Calculations on Li2NbSe2 (P-4m2) with rSCAN yield a cell volume per atom of 20 Å3/atom.
With PBEsol, we obtain for Ga3AlSbPAs2 (Pm) (remark: doubtful) a hole effective mass (harmonic mean over directions) of 0.291 m₀.
With SevenNet-0 (machine-learned potential), we obtain for Pb2ZrNbO6 (P4/mmm) (remark: without LO-TO splitting) a highest-frequency Γ mode without LO–TO splitting of 592 cm^-1.
With HSE06@PBE, we obtain for PbGe3Te4 (Cm) a calculated band gap Eg of 0.9 eV.
Calculations on HfMoN2 (P-3m1) (+2% biaxial strain parallel to (11-20)) with r²SCAN+rVV10 (remark: doubtful) yield an average Fermi velocity of 3.328 10⁵ m/s.
When unstrained TaN (P6/mmm) is measured, the volume is 11.31 Å³/atom (diffraction). With r2SCAN, we obtain for TaN (I41md) (+1% biaxial strain in the (001) plane) a cell volume per atom of 11 Å3/atom.
Calculations on 1T-HfSe2 (P-3m1) (+1% biaxial strain in the (0001) plane) with MACE-MPA-0+D3(BJ) (machine-learned potential) yield a strain energy per atom of 1.850 meV/atom and a half-trace of the in-plane stress tensor (compression negative) of 1.210 GPa.
Calculations on VMn2 (P-3m1) with PBEsol yield a calculated band gap Eg of 0.0 eV.
In the lab, CaTiO3 (Pnma) shows a volume of 11.17 Å³/atom (298 K, diffraction). Calculations on cubic CaTiO3 (Pm-3m) with vdW-DF yield a cell volume per atom of 12 Å3/atom.
With PET-MAD-S 1.6 (machine-learned potential), we obtain for PdNiGe2 (P21/m) (+0.5% biaxial strain in the (001) plane) a strain energy per atom of 0.402 meV/atom and a half-trace of the in-plane stress tensor (compression negative) of 0.866 GPa.
Calculations on a sheet of Bi2Se2Te (+1.5% biaxial strain in its plane) with r2SCAN yield a calculated smallest direct gap of 1.549 eV.
Calculations on Ta4Mo2RuCo (R-3m) (-1% biaxial strain parallel to (0001)) with PBE yield a net spin moment of 0.1 μB per atom.
Calculations on Hf2ZrS6 (C2/m) (+0.5% biaxial strain parallel to (001)) with PBE+D3(BJ) yield a d_max from Hf to its first coordination shell of 2.541 Å and an ε⊥ (normal to the (001) plane) of -0.194 %.
With LDA, we obtain for Zn3GeO4 (R3m) (+1% biaxial strain in the (0001) plane) a strain energy per atom of 1.485 meV/atom and a half-trace of the in-plane stress tensor (compression negative) of 2.065 GPa.
Calculations on SnGeSi2O8 (Imm2) ((010) plane strained biaxially by +2%, remaining dimensions unchanged) with PBEsol yield a strain energy per atom of 15.92 meV/atom and a half-trace of the in-plane stress tensor (compression negative) of 13.01 GPa.
Calculations on Ge2Au2Te5 (P-3m1) (under uniaxial strain of -1.6% in the [1-100] direction) with rev-vdW-DF2 yield a cell volume per atom of 26 Å3/atom.
Calculations on Ag2CuSn (P21/m) (+4.5% biaxial strain parallel to (100)) with LDA yield a d_max from Ag to its first coordination shell of 3.366 Å and an ε⊥ (normal to the (100) plane) of -5.605 %.
In experiments on unstrained SiO2 (P42/mnm), the optical gap is 8.75 eV (single crystal, 290 K, optical absorption threshold). With PBEsol, we obtain for SiO2 (P6422) (-2.4% biaxial strain parallel to (11-20)) a calculated smallest direct gap of 5.827 eV.
With PBE, we obtain for CoNiSi4 (R-3m) (+4.5% strain along [0001], no Poisson relaxation) a calculated band gap Eg of 0.0 eV.
With PBEsol, we obtain for BaCaV2O6 (P-6m2) (remark: doubtful) an electronic DOS in a window of about ±0.2 eV centered on the Fermi energy of 0.477 states/eV per atom and a spin polarization near the Fermi level of 78.20 %.
Calculations on SnGe (P63mc) with r2SCAN yield a theoretical density of 5.532 g cm⁻³, an average nearest-neighbor distance ⟨dNN⟩ of 2.648 Å, a cell length a of 4.317 Å, a lattice constant c of 7.117 Å and a Sn-site bond length averaged over the 4 nearest neighbours of 2.652 Å.
Calculations on RbNbS3 (Amm2) with r2SCAN (remark: doubtful: the gap is so narrow that the bands may be inverted) yield an electron effective mass m* of 0.35 m₀.
Calculations on Zn4InGaO7 (P63/mmc) (+1.2% biaxial strain in the (0001) plane) with PBE yield a strain energy per atom of 2.431 meV/atom and a half-trace of the in-plane stress tensor (compression negative) of 2.760 GPa.
Calculations on BiTeCl (P63mc) (-1% biaxial strain parallel to (0001)) with revPBE+D3(BJ) (remark: without LO-TO splitting) yield a highest-frequency Γ mode without LO–TO splitting of 209 cm^-1.